crystal  space group  functional  remark  theoretical VBM–CBM gap [eV]  experiment
K2Mo3O10  C2/c, no. 15  an optimally tuned hybrid with spin-orbit coupling  -  5.8  -
orthorhombic Sc2W3O12  -  HSE06  -  5.8  -
Ac3MnSi5  P-62m  r2SCAN  -  0.0  -
In15IrV15AsO64  P1  HSE06  -  1.8  -
NH4CsAg2Cd2I8  P222, no. 16  HSE06  -  3.4  -
YSc22MoSe24S24  P1, no. 1  r2SCAN  -  1.1  -
pyrite-type MgSe2  -  r2SCAN  -  2.1  -
LiInO2  I4_1/amd, no. 141  an optimally tuned hybrid with spin-orbit coupling  -  4.1  optical gap 4.0 eV (from a Tauc plot, at an unstated temperature, by diffuse reflectance, on a powder)
LaSmO3  P-3m1, no. 164  r²SCANh  4f levels left out  5.2  -
Mg3Al2As4  P-3m1, no. 164  HSE06  -  0.3  -
Zn3Al2As4  P-42m, no. 111  HSE06  -  0.0  -
GaGe2Sb  I-42d, no. 122  HSE06  -  0.4  -
ordered AcSb0.5P0.5  P6_3/mmc, no. 194  r²SCAN+rVV10  -  0.0  -
α-GeSe  Pnma, no. 62  HSE06+D3  -  1.4  band gap 1.16 eV (orthorhombic)
Cu2In2SiS6  Cc, no. 9  HSE06  -  1.8  -
Ag2CdGeS4  Pmn21  HSE06  -  1.8  Ag2CdGeS4 (orthorhombic): band gap 2.32 eV